Computed values

When osmium germanide (OsGe₂) (C2/m) is calculated with r²SCAN-L, the E_f is -0.02 eV per atom.
When ZnIn2Te4 (I-4) (on the r2SCAN+rVV10 structure) is calculated with r²SCANh, the calculated bandgap is 1.87 eV. In the lab, ZnIn2Te4 (I-4) shows a band gap of 1.4 eV (roughly, a direct gap, at an unstated temperature, by optical absorption).
When cotunnite-type SrH2 (Pnma) is calculated with DFT (r2SCAN), the atomic volume is 14.8 A^3/atom. Measurements on it find a volume of 14.93 Å³/atom (293 K, diffraction).
We ran revPBE on beta-Bi₂Mo₂O₉ (remark: without LO-TO splitting) and found that its maximum zone-center phonon frequency (no LO-TO splitting) is 913 1/cm.